LaY5Mo2O12 (P1)
functional: DFT (PBEsol)
largest normal-mode wavenumber at the simulation cell's Brillouin-zone center: 606.2 cm⁻¹
largest on-site spin moment: 1.834 Bohr magnetons
ΔH<sub>mix</sub> relative to Y<sub>3</sub>MoO<sub>6</sub> (R-3) and La<sub>3</sub>MoO<sub>6</sub> (R-3): 5.885 meV per atom

NbPt<sub>3</sub> (Pm-3m)
functional: PBEsol+DMFT
largest screened d-shell local moment in the paramagnetic phase: 0.354 Bohr magnetons
highest instantaneous on-site magnetic moment of the d electrons: 1.742 Bohr magnetons
quasiparticle mass enhancement factor m*/m<sub>b</sub>: 1.169

zinc silicon arsenide (R3m), -1% (11-20) biaxial strain
functional: HSE06 hybrid DFT
calculated E<sub>g</sub>: 0.00 eV
experimental value: unstrained ZnSiAs2 (chalcopyrite, I-42d): band gap = 1.7 eV (298 K)

V<sub>2</sub>In (I4/mmm)
functional: HSE06 hybrid DFT
density of states within about 0.2 eV of the Fermi energy: 0.430 states/eV per atom
mean Fermi velocity ⟨v<sub>F</sub>⟩: 5.557 10⁵ m/s

Cs<sub>2</sub>KCo<sub>3</sub>Se<sub>6</sub> (C2/m), +1.2% (100) biaxial strain
functional: evGW0@r2SCAN
calculated E<sub>g</sub>: 1.70 eV

Ti<sub>2</sub>CAs (P6<sub>3</sub>/mmc)
functional: SevenNet-0 (machine-learned potential)
B<sub>0</sub>: 160 GPa

Cu2MnSiSe4 (I-42m), +1.6% biaxial strain in the (001) plane
functional: HSE06 hybrid DFT
wavenumber of the lowest-lying optical phonon at the Brillouin zone centre (negative if imaginary): 57.81 cm⁻¹

Au<sub>2</sub>CaSiSe<sub>2</sub>Te<sub>2</sub> (C2)
functional: DFT (PBEsol)
V/N: 25.8 Å3/atom

NaCuHgHfSSe<sub>3</sub> (P1)
functional: HSE06 hybrid DFT
formation energy: -0.86 eV atom⁻¹

Ti<sub>2</sub>Ir (I4/mmm)
functional: DFT (PBEsol)
V/N: 14.9 Å3/atom

titanium digermanide (I4/mmm), keeping the MoGe<sub>2</sub> lattice
functional: DFT-LDA
wavenumber of the lowest-lying optical phonon at the Brillouin zone centre (negative if imaginary): 157.8 cm⁻¹

Sr2LaTaO6 (C2/m)
functional: optB88-vdW
CBM effective mass: 0.79 mₑ

SrMgCu<sub>2</sub>Ag<sub>2</sub> (P-3m1)
functional: r2SCAN+SOC
V/N: 20.6 Å3/atom

AlBN<sub>2</sub> (Pm), +1% axial strain in the [100] direction
functional: r2SCAN+rVV10
V/N: 9.5 Å3/atom

ordered ZrTa<sub>0.5</sub>Nb<sub>0.5</sub>O<sub>4</sub>F (P2)
functional: HSE06 hybrid DFT
V/N: 13.2 Å3/atom

ordered MgGeAs<sub>0.5</sub>P<sub>1.5</sub> (C2)
functional: r2SCAN meta-GGA
V/N: 22.7 Å3/atom

ordered MoAs<sub>0.4</sub>P<sub>0.6</sub> (P-6m2)
functional: r2SCAN meta-GGA
V/N: 15.1 Å3/atom

GeSi<sub>2</sub> (I4<sub>1</sub>/amd), pressure: 1 GPa
functional: GFN1-xTB (tight binding)
V/N: 22.5 Å3/atom

LaEr<sub>2</sub>In (P4/mmm)
functional: DFT (PBEsol)
magnetization M: 1.24 μB per atom

VMn<sub>3</sub>Sn<sub>2</sub>C<sub>2</sub> (P3m1)
functional: DFT (PBEsol)
formation energy: -0.13 eV atom⁻¹

RaAuSeF (P4/nmm), -1.5% (110) biaxial strain
functional: PET-MAD-S 1.6 (machine-learned potential)
wavenumber of the lowest-lying optical phonon at the Brillouin zone centre (negative if imaginary): -57.91 cm⁻¹

NaLiCdO<sub>2</sub> (C2/m)
functional: r2SCAN meta-GGA
wavenumber of the lowest-lying optical phonon at the Brillouin zone centre (negative if imaginary): 49.72 cm⁻¹
direction-averaged optical dielectric constant: 3.774
orientationally averaged refractive index in the long-wavelength limit: 1.943

CdAl4Sb4Te (R3m)
functional: DFT-LDA
V/N: 29.3 Å3/atom

Rb4HClBr2 (P2/m)
functional: SCAN+rVV10
formation energy: -1.68 eV atom⁻¹

Hf<sub>2</sub>ZrSe<sub>2</sub>Te<sub>4</sub> (P3m1), -0.8% axial strain in the [11-20] direction
functional: HSE06+D3(BJ)
V/N: 26.6 Å3/atom

D019 Fe<sub>3</sub>Sn (P6<sub>3</sub>/mmc), ε<sub>biax</sub> = +2.4% in the (0001) plane, all other strains zero
functional: r2SCAN meta-GGA
density of states within about 0.2 eV of the Fermi energy: 0.543 states/eV per atom
spin polarization ratio near the Fermi energy: -36.01 %
largest on-site spin moment: 2.857 Bohr magnetons
strain energy: 12.43 meV per atom
average in-plane stress (tensile positive): 5.364 GPa
experimental value: unstrained Fe3Sn (P63/mmc): ordered moment = 2.2 μB (for Fe, saturation magnetisation)

titanium (P6/mmm)
functional: DFT (PBEsol)
density of states within about 0.2 eV of the Fermi energy: 0.992 states/eV per atom
mean Fermi velocity ⟨v<sub>F</sub>⟩: 2.334 10⁵ m/s

LaAl2Si2 (P-3m1)
functional: DFT (PBEsol)
crystallographic density D<sub>x</sub>: 3.890 g/cm³
average distance from each atom to its closest neighbor: 2.625 Å
lattice parameter a: 4.212 Å
c: 6.921 Å
La-site bond length averaged over the 6 nearest neighbours: 3.069 Å

Ba<sub>2</sub>SrZnS<sub>4</sub> (Cmmm)
functional: r2SCAN+rVV10
calculated E<sub>g</sub>: 1.60 eV

2H-tungsten disulphide (P6<sub>3</sub>/mmc)
functional: r2SCAN+D3(BJ)
remark: without LO-TO splitting
highest optical phonon frequency at Γ: 444 cm⁻¹
experimental value: highest zone-centre phonon = 438.3 cm⁻¹ (powder, 300 K, infrared reflectance)

TaTi3C4 (Pm-3m)
functional: DFT-LDA
remark: doubtful: it includes the strain energy of another functional's geometry
formation energy: -0.96 eV atom⁻¹

K<sub>2</sub>SnZn<sub>2</sub>Te<sub>4</sub> (C2/m)
functional: PET-MAD-S 1.6 (machine-learned potential)
formation energy: -0.77 eV atom⁻¹